Simulation summary

When rhombohedral ordered Na$_{0.5}$Li$_{0.5}$Ta$_{0.5}$Nb$_{0.5}$O$_{3}$ (R3) (under biaxial strain of +3% in the (11-20) plane, other dimensions fixed) is calculated with PBE, the strain energy is 12.05 meV per atom and the average in-plane stress (tensile positive) is 5.310 GPa.
We ran SevenNet-0 (machine-learned potential) on tetragonal Ba2 La1 Na1 O12 Ti4 (P4/mmm) and found that its E$_{form}$ is -3.09 eV atom⁻¹.
When rhombohedral indium sulfide (In$_{2}$S$_{3}$) (R-3m) ((0001) plane strained biaxially by +1.5%) is calculated with PET-OMat-S+D3(BJ) (machine-learned potential), the lowest optical-branch frequency at the BZ center (negative for an imaginary mode) is -95.45 cm⁻¹.
When VPb2 (P6222) is calculated with PBEsol, the volume per atom is 22.0 A^3/atom.
We ran PBE on BaGeSi3O9 (P-6c2) and found that its volume per atom is 13.3 A^3/atom.
We ran PBEsol on monoclinic O7 P2 Pb2 (P2$_{1}$/c) ((001) plane strained biaxially by +4.5%) (remark: doubtful) and found that its electron effective mass is 1.02 m0.
We ran PBEsol on Ta2NS (Amm2) (+1.2% uniaxial strain along [010]) and found that its lattice parameter along the a axis is 5.931 angstrom, its length of lattice vector b is 9.269 angstrom, its lattice constant c is 6.041 angstrom, its ρ is 12.24 g/cc, its mean nearest-neighbour (NN) spacing is 2.161 angstrom and its shortest N nearest-neighbour distance is 1.976 angstrom.
We ran GFN1-xTB (tight binding) on trigonal C1 Ge1 Si2 (P3m1) (ε_[11-20] = +1.6%, uniaxial) and found that its volume per atom is 16.7 A^3/atom.
When tetragonal gadolinium gold antimonide (GdAuSb$_{2}$) (P4/nmm) is calculated with PBEsol, the theoretical bandgap is 0.00 eV.
When monoclinic gallium vanadium telluride (GaVTe$_{4}$) (P2/m) is calculated with HSE06, the net spin moment is 0.00 μB per atom.
When tetragonal ordered PtGe$_{0.5}$Si$_{0.5}$ (P4/mmm) is calculated with PBE, the Debye temperature Θ$_{D}$ from the average sound velocity is 145.4 K.
When orthorhombic ordered SrAuSi$_{0.5}$Ge$_{0.5}$ (Pmm2) is calculated with PBEsol, the ρ is 7.670 g/cc, the mean nearest-neighbour (NN) spacing is 2.763 angstrom, the lattice parameter along the a axis is 4.332 angstrom, the length of lattice vector b is 4.426 angstrom, the lattice constant c is 7.564 angstrom and the ⟨d$_{NN}$⟩ (Au site, 3-fold coordination) is 2.512 angstrom.
When Cs₂PdI₆ (Fm-3m, cubic) is calculated with PBEsol (remark: without LO-TO splitting), the maximum zone-center phonon frequency (no LO-TO splitting) is 201 cm⁻¹.
We ran PET-OMAD-S (machine-learned potential) on monoclinic As1 Bi3 Nb2 Ta2 (C2) and found that its Hill-averaged shear modulus G$_{H}$ is 52.26 GPa and its Young's modulus E in the Hill approximation is 138.3 GPa.
When tetragonal tantalum titanium carbide (Ta$_{2}$TiC$_{3}$) (I4/mmm) is calculated with AM05, the near-Fermi-level density of states (DOS, window half-width ≈ 0.2 eV) is 0.309 states/eV per atom.
We ran MACE-MPA-0 (machine-learned potential) on tetragonal ordered In$_{0.125}$Ga$_{0.625}$Sc$_{0.25}$N (P-42m) and found that its volume per atom is 12.9 A^3/atom.
When orthorhombic ordered ZrGe$_{0.5}$Si$_{0.5}$O$_{4}$ (Cmm2) is calculated with PBE, the E$_{form}$ is -2.64 eV atom⁻¹.
We ran PBEsol on orthorhombic Ru$_{2}$CoCu intermetallic (Pmmm) (under biaxial strain of +3% in the (001) plane, other dimensions fixed) (remark: doubtful) and found that its near-Fermi-level density of states (DOS, window half-width ≈ 0.2 eV) is 1.468 states/eV per atom, its Fermi-surface average of v$_{F}$ is 2.797 10⁵ m/s, its strain energy is 37.33 meV per atom and its average in-plane stress (tensile positive) is 15.34 GPa.
We ran rev-vdW-DF2 on orthorhombic ordered Sn$_{0.5}$Ge$_{0.5}$O (Pmc2$_{1}$) and found that its E$_{form}$ is -1.33 eV atom⁻¹.
We ran MACE-MPA-0 (machine-learned potential) on orthorhombic FeMnCuNi intermetallic (Pmmm) (remark: not the ground state) and found that its volume per atom is 12.0 A^3/atom.
We ran GFN1-xTB (tight binding) on trigonal ordered In$_{0.25}$Ga$_{0.75}$N (P3m1) and found that its volume per atom is 13.9 A^3/atom.
When WMoCuAl5 (P4/mmm) (+0.75% shear strain between [110] and [001]) is calculated with MACE-MPA-0 (machine-learned potential), the strain energy is 0.264 meV per atom and the σ$_{shear}$ is 0.788 GPa.
We ran CHGNet 0.3.0 (machine-learned potential) on orthorhombic C (Cmcm) and found that its lowest optical-branch frequency at the BZ center (negative for an imaginary mode) is 167.7 cm⁻¹.
When orthorhombic palladium platinum germanide (PdPt$_{5}$Ge$_{3}$) (Amm2) (at 4 GPa) is calculated with PBE, the volume per atom is 15.5 A^3/atom.
We ran PET-OMAD-S+D3(BJ) (machine-learned potential) on monoclinic As1 Ga6 P4 Sb1 (Cm) (remark: without LO-TO splitting) and found that its maximum zone-center phonon frequency (no LO-TO splitting) is 384 cm⁻¹.
When trigonal scandium indium aluminum nitride (ScInAlN$_{3}$) (P3m1) is calculated with PBEsol, the elastic constant C$_{33}$ is 439.1 GPa and the elastic constant C$_{44}$ is 112.4 GPa.
We ran LDA on rhombohedral vanadium oxide (V$_{2}$O$_{3}$) (R-3m) and found that its volume per atom is 17.3 A^3/atom. Experimentally, V2O3 (R-3c) has a volume of 9.91 Å³/atom (diffraction).
We ran PBE on orthorhombic Cr$_{2}$CdBi intermetallic (Fmmm) and found that its volume per atom is 20.5 A^3/atom.
When TiGeO4 (Cmmm) (at 5 GPa) is calculated with MACE-MPA-0 (machine-learned potential), the compression modulus is 215 GPa.
We ran r²SCAN on monoclinic ordered CuIn$_{0.5}$Ga$_{0.5}$O$_{2}$ (P2/m) (ε_[100] = -1%, uniaxial) and found that its theoretical bandgap is 1.06 eV.
We ran PET-MAD-S 1.6 (machine-learned potential) on V6CN5 (P2/m) (+2% biaxial strain in the (001) plane, other dimensions held) and found that its strain energy is 12.55 meV per atom and its average in-plane stress (tensile positive) is 11.11 GPa.
We ran LDA on trigonal C1 N2 Ru6 (P312) and found that its volume per atom is 11.0 A^3/atom.